Task: estimate the DFT-PBEsol result for NaLi₂F₃ (space group P2₁/m).
Answer: average electron effective mass 0.73 m₀

Q: What does rev-vdW-DF2 give for beta-NiAs₂?
A: The density of electronic states g(E) within roughly 0.2 eV on either side of the Fermi level is 0.422 states/eV per atom.

Q: What does GFN1-xTB (tight binding) give for SnSi₄Ge₅ (space group Cm)?
A: The V/N is 23.9 Å^3/atom.

As measured, Nb0.5Hf0.5B2 (alloy, P6/mmm) has a Young's modulus of 586 GPa (97.4% dense, micro-indentation at 3 N).
Task: estimate the PET-OMAD-S (machine-learned potential) result for HfNbB4 (space group P6/mmm).
Answer: shear modulus (VRH average) 197.0 GPa, Young's modulus E in the Hill approximation 464.5 GPa, C11 538.0 GPa, C12 70.41 GPa, C13 158.9 GPa and C33 336.9 GPa

Task: estimate the DFT-PBE result for TiWN₂ (space group R3̄m).
Answer: density of electronic states g(E) within roughly 0.2 eV on either side of the Fermi level 0.544 states/eV per atom and average electron speed at the Fermi level 5.825 10⁵ m/s

Q: What does LAK give for CaPbSn₂Se₆ (space group P4/mmm)?
A: The density of electronic states g(E) within roughly 0.2 eV on either side of the Fermi level is 0.397 states/eV per atom.

Task: estimate the Stillinger-Weber (force field) result for Cd2Zn4S3Te3 (space group Cm) (+3% biaxial strain in the (001) plane, other dimensions held).
Answer: strain energy 21.44 meV atom⁻¹ and half-trace of the in-plane stress tensor (compression negative) 4.194 GPa

Q: What does DFT (r2SCAN) give for ZnIn₂S₄ (space group Aem2)?
A: The total-energy difference E − E(ordered I4̄) is 11.85 meV atom⁻¹.

Task: estimate the PBE+D3(BJ) result for TaZrTe4 (space group P2/m).
Answer: density of electronic states g(E) within roughly 0.2 eV on either side of the Fermi level 0.536 states/eV per atom

Task: estimate the DFT (r2SCAN) result for HfZr₃O₈ (space group Amm2) (-0.5% biaxial strain parallel to (010)).
Answer: strain energy 0.654 meV atom⁻¹ and half-trace of the in-plane stress tensor (compression negative) -1.545 GPa

Q: What does PET-MAD-S 1.6 (machine-learned potential) give for KNaI2 (space group R-3m) (+1.5% biaxial strain in the (0001) plane)?
A: The strain energy is 1.210 meV atom⁻¹ and the half-trace of the in-plane stress tensor (compression negative) is 0.339 GPa.

Q: What does DFT-PBEsol give for GeSi3O8 (space group P2/m) (+3% biaxial strain in the (001) plane)?
A: The calculated lowest direct band-gap energy E_dir is 3.315 eV.

Q: What does MACE-MPA-0+D3(BJ) (machine-learned potential) give for Mo₄SeS₇ (space group Cm) (+1.5% biaxial strain parallel to (001))?
A: The strain energy is 4.405 meV atom⁻¹ and the half-trace of the in-plane stress tensor (compression negative) is 2.521 GPa.

Q: What does GFN1-xTB (tight binding) give for Ga₂PAs (space group Ima2)?
A: The V/N is 23.2 Å^3/atom.

Task: estimate the DFT (r2SCAN) result for MgZn₃S₂Se₂ (space group P3m1).
Answer: calculated band gap E_g 2.12 eV

Q: What does DFT-PBEsol give for TbCd2Ga (space group Fm-3m)?
A: The magnetic moment per atom is 1.44 μ_B/atom.